Computed values

Q: What does r2SCAN meta-GGA give for orthorhombic O8 P1 Sb1 Sc2 (No. 65)?
A: The volume per atom is 10.7 Å³ per atom.

Task: estimate the r2SCAN meta-GGA result for cubic PtSe₂ (platinum selenide) (No. 205).
Answer: volume per atom 19.7 Å³ per atom
In the lab, PtSe2 (P-3m1) shows a volume of 20.18 Å³/atom (diffraction).

Task: estimate the PET-MAD-S 1.6 (machine-learned potential) result for orthorhombic SrWO₄ (strontium tungsten oxide) (No. 36).
Answer: volume per atom 13.4 Å³ per atom

Task: estimate the MACE-MPA-0 (machine-learned potential) result for PtAuB2 (F222).
Answer: volume per atom 14.1 Å³ per atom

Task: estimate the r2SCAN+D3(BJ) result for trigonal ordered HfSe₀.₂₅S₀.₂₅Te₁.₅ (No. 156).
Answer: volume per atom 29.3 Å³ per atom

Task: estimate the DFT (PBEsol) result for orthorhombic ordered In₂SSe₀.₅Te₁.₅ (No. 44).
Answer: volume per atom 25.7 Å³ per atom

Task: estimate the HSE06 hybrid DFT result for orthorhombic ordered SrNi₂Mg₁.₅Zn₁.₅ (No. 65).
Answer: volume per atom 18.6 Å³ per atom

Task: estimate the EAM (force field) result for tetragonal Ag₃Al₅ intermetallic (No. 123).
Answer: volume per atom 16.7 Å³ per atom

Task: estimate the HSE06 hybrid DFT result for cubic Ti₃Te (titanium telluride) (No. 223).
Answer: volume per atom 17.2 Å³ per atom

Task: estimate the rev-vdW-DF2 result for trigonal ordered SnSi₀.₅Ge₀.₅Te₃ (No. 157).
Answer: volume per atom 31.4 Å³ per atom

Task: estimate the r2SCAN meta-GGA result for monoclinic Zn₂HfO₄ (zinc hafnium oxide) (No. 12).
Answer: volume per atom 12.7 Å³ per atom

Task: estimate the BEEF-vdW result for Li3Ba3SbBi2 (P-62m).
Answer: volume per atom 34.0 Å³ per atom